DFT results

At the G0W0 with spin-orbit coupling level, Ca6ZrSe8 (Fm-3m, cubic) shows a calculated bandgap of 3.10 eV.

At the DFT (r2SCAN) level, the (011) face of Fe2CuGe2 (Pmma, orthorhombic) shows a surface formation energy of 1.54 J m-2.

According to DFT (r2SCAN), YNi3Ge2 (C2/m, monoclinic) has a shear modulus of 66 GPa and a modulus of elasticity in tension of 172 GPa.

Experimentally, Ta0.5Hf0.5C (alloy, rock salt, Fm-3m) has a density of 13.6 g/cm³ (X-ray diffraction). At the r²SCAN+rVV10 level, HfTaC2 (R-3m, rhombohedral) shows a mass density of 13.66 g/cm^3, an energy relative to the most stable decomposition products of -15 meV per atom, a crystal binding energy relative to isolated atoms of 8.58 eV/atom and a D(EF) of 0.27 per eV per atom.

At the r²SCAN+rVV10 level, BiP5 (P21/m, monoclinic) shows a mass density of 4.64 g/cm^3, an energy relative to the most stable decomposition products of 33 meV per atom, a crystal binding energy relative to isolated atoms of 3.35 eV/atom and a D(EF) of 0.03 per eV per atom.

At the the Wannier-Mott model (on r²SCAN's masses and permittivity) level, ilmenite cadmium metastannate (remark: by the Wannier-Mott model) shows a calculated exciton binding energy included in the optical gap of 0.16 eV.

According to DFT (r2SCAN), Ba2Ga3Sn (Fmmm, orthorhombic) has a shear modulus of 34 GPa and a modulus of elasticity in tension of 80 GPa.

At the DFT (r2SCAN) level, Zr5B6 (Cmmm, orthorhombic) shows a shear modulus of 152 GPa and a modulus of elasticity in tension of 360 GPa.

At the DFT (r2SCAN) level, the (010) face of Sc3AgN (Imma, orthorhombic) shows a surface formation energy of 1.44 J m-2.

According to hybrid DFT (HSE06), AgScTe2 (P-421m, tetragonal) has a calculated direct gap Eg^dir of 1.05 eV and a calculated band-gap energy (incl. SOC) of 0.90 eV.

At the DFT (r2SCAN) level, ThPd2Si2 (I4/mmm, tetragonal) shows an average energy of a set of vacancies of 1.80 eV.

At the r²SCANh level, Be8Ge8SbAs3P12 (C2, monoclinic) shows a formation energy of -0.29 eV/atom.

In experiments on Ag2O3 (Fdd2), the density is 7.084 g/cm³. According to DFT (r2SCAN), silver(III) oxide (Fdd2, orthorhombic) has a mass density of 7.00 g/cm^3, an energy relative to the most stable decomposition products of 86 meV per atom and a crystal binding energy relative to isolated atoms of 2.90 eV/atom.

At the r²SCANh level, KSbTe2 (R-3m, rhombohedral) shows a calculated bandgap of 1.32 eV.

At the r²SCAN+rVV10 level, Cu2HfSe3 (C2/m, monoclinic) shows a mass density of 7.36 g/cm^3, an energy relative to the most stable decomposition products of -2 meV per atom and a crystal binding energy relative to isolated atoms of 4.69 eV/atom.

In experiments on CuBS2 (I-42d), the band gap is 3.61 eV (powder, UV-Vis diffuse reflectance). According to r²SCANh, chalcopyrite CuBS2 has a calculated bandgap of 2.60 eV.

According to DFT (r2SCAN), CaRhH2 (P4/mmm, tetragonal) has a net magnetic moment μ of 0.00 μB per atom.

At the r²SCAN+rVV10 level, the (112) face of Sr5Ge3 (I4/mcm, tetragonal) shows a surface formation energy of 0.71 J m-2.

According to hybrid DFT (HSE06), Ca4YO(BO3)3 (Cm) has a formation energy of -3.10 eV/atom.

According to r²SCAN+rVV10, Ag16Hg7NiSn8Se8S24 (Cm) has a largest local moment of 1.33 Bohr magnetons, a Js of 0.00 T and an energy of the lowest non-ferromagnetic order relative to the ferromagnetic state of -1 meV per magnetic atom.

According to DFT (r2SCAN), CaRuSi (P4/nmm, tetragonal) has a bulk elastic modulus of 73 GPa.

According to DFT (r2SCAN), MgZnGeS4 (I-4, tetragonal) has a donor level depth EC − ED (hydrogenic model) of 71.8 meV, an effective donor Bohr radius aD of 13.0 angstrom and a total (electronic + ionic) dielectric constant ε0 for screening of a point charge of 7.8.

According to DFT (r2SCAN), silver dissolved at low concentration in W8Cr (I4/mmm, tetragonal) has an enthalpy of dissolution per Ag atom of 2.30 eV, a ΔH_sol(Ag) at saturation of 2.30 eV and a V(cell with one Ag solute) − V(pristine cell) of 0.7 Å^3.

At the DFT (r2SCAN) level, the (111) face of orthorhombic zinc monoantimonide shows a surface formation energy of 0.40 J m-2.

At the DFT (r2SCAN) level, Nb2OsB2 (P4/mnc) shows a bulk elastic modulus of 300 GPa.

According to DFT (r2SCAN), the (11-21) face of ZrSn2 (P6222, hexagonal) has an electron work function of 4.07 eV.

At the hybrid DFT (HSE06) level, manganese mononitride (R3m, rhombohedral) shows a mass density of 4.91 g/cm^3 and an energy relative to the most stable decomposition products of 264 meV per atom.

At the DFT (r2SCAN) level, GaGeTe (R-3m) shows a r2SCAN high-frequency relative permittivity of 10.28.

According to r²SCAN+rVV10, the (101) face of niobium triselenide (P21/m, monoclinic) has an electron work function of 4.85 eV.

According to DFT (r2SCAN), Hf3TaAl2C2 (P3m1, trigonal) has a shear modulus of 119 GPa and a modulus of elasticity in tension of 286 GPa.

At the hybrid DFT (HSE06) level, MgHgSe2 (Pmn21) shows a formation energy of -0.86 eV/atom.

At the DFT (r2SCAN) level, the (10-11) face of chromium arsenide (P63/mmc, hexagonal) shows an electron work function of 4.32 eV.